First-principles data

formula & space group & system & lab value & theory & remark & result \\
\hline
rock-salt titanium mononitride & Fm$\bar{3}$m, #225 & - & - & GFN1-xTB (tight binding) & without LO-TO splitting & highest phonon wavenumber at q = 0 (without LO–TO splitting) 286 cm-1 \\
ordered Ga$_{0.5}$Al$_{0.5}$N & P3m1, #156 & - & - & DFT-LDA & - & cell volume per atom 10.6 Å3/atom \\
TiReS2Se2 & P-6m2 & -2.25% biaxial strain in the (0001) plane, other dimensions held & - & PBE+D3(BJ) & doubtful & highest spin moment of any atom 0.184 Bohr magnetons \\
BaSe2 & I4/mmm & - & - & DFT-LDA & doubtful & direction-averaged optical dielectric constant 6.578; zero-frequency electronic refractive index (directional average) 2.565 \\
beta-tin & - & under 3 GPa & - & GGA-PBE & - & ab-plane ρ × λ 7.678 10⁻¹⁶ Ω m²; ρλ product along [001] 8.834 10⁻¹⁶ Ω m² \\
PtNi & R$\bar{3}$m, #166 & - & Ni0.5Pt0.5 (alloy, Fm-3m): ordered moment 0.28 μB (for Ni, magnetic diffuse neutron scattering) & WC & - & density of states N(E) averaged over approximately E$_{F}$ ± 0.2 eV 1.540 states/eV per atom; average band velocity magnitude at E$_{F}$ 3.202 10⁵ m/s; electron spin polarization in an energy window around E$_{F}$ -65.02 %; highest spin moment of any atom 0.794 Bohr magnetons \\
ordered SnSe$_{0.4}$Te$_{0.6}$ & R$\bar{3}$m, #166 & - & - & PET-OMat-S (machine-learned potential) & - & lowest zone-centre optic mode frequency (negative when imaginary) -37.66 cm-1 \\
Ag$_{10}$Cu$_{2}$Sn$_{3}$Sb & Pm, #6 & ε_[010] = -1.6%, uniaxial & - & GGA-PBEsol & - & density of states N(E) averaged over approximately E$_{F}$ ± 0.4 eV 0.247 states/eV per atom; elastic strain energy 1.313 meV per atom; uniaxial stress (+ tensile, − compressive) -1.505 GPa \\